{"formula": "BN", "sg": "F-43m", "xc": "DFT-PBEsol", "Hill shear modulus [GPa]": 389.9, "Young's modulus (Voigt–Reuss–Hill average) [GPa]": 874.6, "elastic stiffness c11 [GPa]": 791.9, "elastic stiffness c12 [GPa]": 182.2, "elastic stiffness c44 [GPa]": 459.6, "measured": "shear modulus = 399 GPa (zincblende, single crystal, Brillouin scattering), Young's modulus = 890 GPa (cubic), C11 = 820 GPa, C12 = 190 GPa (cubic (c-BN)), C44 = 480 GPa (cubic)"}
{"formula": "MoCu2Al", "sg": "F-43m", "xc": "MACE-MPA-0 (machine-learned potential)", "Hill shear modulus [GPa]": 30.23, "Young's modulus (Voigt–Reuss–Hill average) [GPa]": 85.40, "elastic stiffness c11 [GPa]": 168.1, "elastic stiffness c12 [GPa]": 159.4, "elastic stiffness c44 [GPa]": 81.13, "νH": 0.412}
{"formula": "rhombohedral GaBP₂", "sg": "R3m", "case": "+5.4% shear strain between [0001] and [1-100]", "xc": "DFT-PBEsol", "Hill shear modulus [GPa]": 76.23, "Young's modulus (Voigt–Reuss–Hill average) [GPa]": 185.8, "strain energy per atom [meV atom⁻¹]": 10.02, "τ_shear [GPa]": 3.676, "νH": 0.218, "longitudinal acoustic velocity (polycrystalline average) [km/s]": 7.470}
{"formula": "Heusler MgNi₂In", "xc": "PET-OMAD-S (machine-learned potential)", "Hill shear modulus [GPa]": 33.84, "Young's modulus (Voigt–Reuss–Hill average) [GPa]": 92.40, "elastic stiffness c11 [GPa]": 123.3, "elastic stiffness c12 [GPa]": 109.9, "elastic stiffness c44 [GPa]": 83.31, "νH": 0.365}
{"formula": "rhombohedral KAuF₆ (potassium hexafluoroaurate)", "sg": "R3̄m", "xc": "DFT-PBEsol", "Hill shear modulus [GPa]": 7.09, "Young's modulus (Voigt–Reuss–Hill average) [GPa]": 18.75, "elastic stiffness c11 [GPa]": 26.76, "elastic stiffness c12 [GPa]": 14.45, "elastic stiffness c13 [GPa]": 8.78}
{"formula": "elpasolite Cs₂NaInF₆", "xc": "PET-OMAD-S (machine-learned potential)", "Hill shear modulus [GPa]": 20.25, "Young's modulus (Voigt–Reuss–Hill average) [GPa]": 51.41, "elastic stiffness c11 [GPa]": 62.25, "elastic stiffness c12 [GPa]": 24.54, "elastic stiffness c44 [GPa]": 21.25, "νH": 0.269}
{"formula": "trigonal MgZnSe₂", "sg": "P3m1", "xc": "PET-MAD-S 1.6+D3(BJ) (machine-learned potential)", "Hill shear modulus [GPa]": 21.31, "Young's modulus (Voigt–Reuss–Hill average) [GPa]": 56.58, "elastic stiffness c11 [GPa]": 84.72, "elastic stiffness c12 [GPa]": 41.09, "elastic stiffness c13 [GPa]": 35.27, "elastic stiffness c33 [GPa]": 99.85}
{"formula": "3R-tungsten diselenide", "sg": "R3m", "xc": "rev-vdW-DF2", "Hill shear modulus [GPa]": 35.01, "Young's modulus (Voigt–Reuss–Hill average) [GPa]": 85.04, "elastic stiffness c11 [GPa]": 191.2, "elastic stiffness c12 [GPa]": 39.06, "elastic stiffness c13 [GPa]": 13.98, "measured": "WSe2 (P63/mmc): Young's modulus = 258.6 GPa (monolayer)"}
{"formula": "cubic Al₄P₃N", "sg": "P4̄3m", "xc": "PET-OMAD-S (machine-learned potential)", "Hill shear modulus [GPa]": 52.08, "Young's modulus (Voigt–Reuss–Hill average) [GPa]": 133.4, "maximum zone-centre phonon frequency ω_max of the modelled cell [cm^-1]": 513.5, "formation energy referenced to the F4̄3m phases of AlP and AlN [meV atom⁻¹]": 156.4, "νH": 0.281, "Vickers hardness HV from an empirical formula [GPa]": 7.863}
{"formula": "fluorite-type strontium chloride", "xc": "DFT (LDA)", "Hill shear modulus [GPa]": 16.59, "Young's modulus (Voigt–Reuss–Hill average) [GPa]": 44.24, "elastic stiffness c11 [GPa]": 81.42, "elastic stiffness c12 [GPa]": 25.59, "elastic stiffness c44 [GPa]": 11.55, "measured": "shear modulus = 14.41 GPa (fluorite, 298 K, Hill average of single-crystal constants, Brillouin scattering elastic constants), C11 = 70.2 GPa (195 K, ultrasonic pulse echo), C12 = 16.4 GPa (195 K, ultrasonic pulse echo), C44 = 9.45 GPa (fluorite, single crystal, 300 K, ultrasonic)"}
{"formula": "rocksalt silver chloride", "sg": "Fm3̄m", "xc": "DFT-PBE", "Hill shear modulus [GPa]": 7.24, "Young's modulus (Voigt–Reuss–Hill average) [GPa]": 20.61, "elastic stiffness c11 [GPa]": 57.64, "elastic stiffness c12 [GPa]": 37.99, "elastic stiffness c44 [GPa]": 5.89, "νH": 0.423, "measured": "shear modulus = 8.1 GPa (rocksalt), Young's modulus = 20 GPa, C11 = 59.65 GPa (single crystal, 300 K), C12 = 36.2 GPa (single crystal, 293 K, ultrasonic), C44 = 6.24 GPa (NaCl type, single crystal, 300 K), Poisson's ratio = 0.41 (cerargyrite)"}
{"formula": "tetragonal YScSb₂", "sg": "P4/mmm", "xc": "DFT-PBEsol", "Hill shear modulus [GPa]": 37.36, "Young's modulus (Voigt–Reuss–Hill average) [GPa]": 94.58, "maximum zone-centre phonon frequency ω_max of the modelled cell [cm^-1]": 199.8, "formation energy referenced to the Fm3̄m phases of YSb and ScSb [meV atom⁻¹]": 34.84, "νH": 0.266, "longitudinal acoustic velocity (polycrystalline average) [km/s]": 4.468}
{"formula": "cubic MgCd₃Te₄", "sg": "P4̄3m", "xc": "PET-OMAD-S (machine-learned potential)", "Hill shear modulus [GPa]": 12.09, "Young's modulus (Voigt–Reuss–Hill average) [GPa]": 32.83, "maximum zone-centre phonon frequency ω_max of the modelled cell [cm^-1]": 241.3, "formation energy referenced to the F4̄3m phases of CdTe and MgTe [meV atom⁻¹]": 3.177, "νH": 0.358, "longitudinal acoustic velocity (polycrystalline average) [km/s]": 3.203}
{"formula": "rhombohedral In₂PAs", "sg": "R3̄m", "xc": "PET-OMat-S (machine-learned potential)", "Hill shear modulus [GPa]": 27.82, "Young's modulus (Voigt–Reuss–Hill average) [GPa]": 72.23, "elastic stiffness c11 [GPa]": 96.59, "elastic stiffness c12 [GPa]": 37.56, "elastic stiffness c13 [GPa]": 45.18, "elastic stiffness c33 [GPa]": 87.62}
{"formula": "tetragonal GeSi₃", "sg": "P4̄m2", "xc": "DFT-PBEsol", "Hill shear modulus [GPa]": 59.65, "Young's modulus (Voigt–Reuss–Hill average) [GPa]": 145.8, "elastic stiffness c11 [GPa]": 175.6, "elastic stiffness c12 [GPa]": 29.76, "elastic stiffness c13 [GPa]": 57.39}
{"formula": "cubic Mg₈Sn₃Si", "sg": "Pm3̄m", "xc": "DFT-PBE", "Hill shear modulus [GPa]": 28.04, "Young's modulus (Voigt–Reuss–Hill average) [GPa]": 69.32, "maximum zone-centre phonon frequency ω_max of the modelled cell [cm^-1]": 289.6, "formation energy referenced to the Fm3̄m phases of Mg₂Si and Mg₂Sn [meV atom⁻¹]": 14.35, "νH": 0.236, "longitudinal acoustic velocity (polycrystalline average) [km/s]": 5.033}
{"formula": "zincblende boron phosphide", "sg": "F4̄3m", "xc": "PET-OMAD-S (machine-learned potential)", "Hill shear modulus [GPa]": 133.6, "Young's modulus (Voigt–Reuss–Hill average) [GPa]": 313.4, "elastic stiffness c11 [GPa]": 300.2, "elastic stiffness c12 [GPa]": 89.26, "elastic stiffness c44 [GPa]": 156.6, "maximum zone-centre phonon frequency ω_max of the modelled cell [cm^-1]": 791.9, "measured": "shear modulus = 136 GPa, Young's modulus = 324 GPa, C11 = 315 GPa (cubic, single crystal, 298 K), C12 = 100 GPa (zincblende, 298 K, Brillouin scattering), C44 = 190 GPa (single crystal, picosecond interferometry at room temperature)"}
{"formula": "tetragonal IrCu₂", "sg": "I4/mmm", "xc": "PET-OMat-S (machine-learned potential)", "Hill shear modulus [GPa]": 67.71, "Young's modulus (Voigt–Reuss–Hill average) [GPa]": 182.2, "elastic stiffness c11 [GPa]": 287.9, "elastic stiffness c12 [GPa]": 151.2, "elastic stiffness c13 [GPa]": 174.9, "elastic stiffness c33 [GPa]": 210.0}
{"formula": "trigonal CaPb₂Bi₂", "sg": "P3̄m1", "xc": "PET-OMAD-S (machine-learned potential)", "Hill shear modulus [GPa]": 5.41, "Young's modulus (Voigt–Reuss–Hill average) [GPa]": 15.40, "elastic stiffness c11 [GPa]": 43.29, "elastic stiffness c12 [GPa]": 39.52, "elastic stiffness c13 [GPa]": 23.90, "elastic stiffness c33 [GPa]": 44.98}
{"formula": "orthorhombic Ba₂Si (dibarium silicide)", "sg": "Pnma", "xc": "PET-OMAD-S (machine-learned potential)", "Hill shear modulus [GPa]": 13.46, "Young's modulus (Voigt–Reuss–Hill average) [GPa]": 33.91, "νH": 0.260, "longitudinal acoustic velocity (polycrystalline average) [km/s]": 2.994, "transverse sound velocity vt of the polycrystalline aggregate [km/s]": 1.705, "Debye temperature derived from elastic moduli [K]": 170.6}
{"formula": "B2 GaRu", "sg": "Pm-3m", "xc": "PET-OMAD-S (machine-learned potential)", "Hill shear modulus [GPa]": 89.58, "Young's modulus (Voigt–Reuss–Hill average) [GPa]": 234.8, "elastic stiffness c11 [GPa]": 296.9, "elastic stiffness c12 [GPa]": 161.2, "elastic stiffness c44 [GPa]": 107.9, "νH": 0.310}
{"formula": "otavite (cadmium carbonate)", "sg": "R3̄c", "xc": "PET-OMAD-S (machine-learned potential)", "Hill shear modulus [GPa]": 35.62, "Young's modulus (Voigt–Reuss–Hill average) [GPa]": 95.54, "elastic stiffness c11 [GPa]": 186.0, "elastic stiffness c12 [GPa]": 97.02, "elastic stiffness c13 [GPa]": 75.87, "elastic stiffness c33 [GPa]": 98.83}
{"formula": "rock-salt LaP", "sg": "Fm-3m", "xc": "PET-OMAD-S (machine-learned potential)", "Hill shear modulus [GPa]": 20.14, "Young's modulus (Voigt–Reuss–Hill average) [GPa]": 54.96, "elastic stiffness c11 [GPa]": 151.6, "elastic stiffness c12 [GPa]": 25.64, "elastic stiffness c44 [GPa]": 7.02, "νH": 0.364}
{"formula": "GaAlP2", "sg": "P3m1", "xc": "PET-OMAD-S (machine-learned potential)", "Hill shear modulus [GPa]": 42.53, "Young's modulus (Voigt–Reuss–Hill average) [GPa]": 108.3, "elastic stiffness c11 [GPa]": 141.0, "elastic stiffness c12 [GPa]": 56.09, "elastic stiffness c13 [GPa]": 39.25, "elastic stiffness c33 [GPa]": 164.9}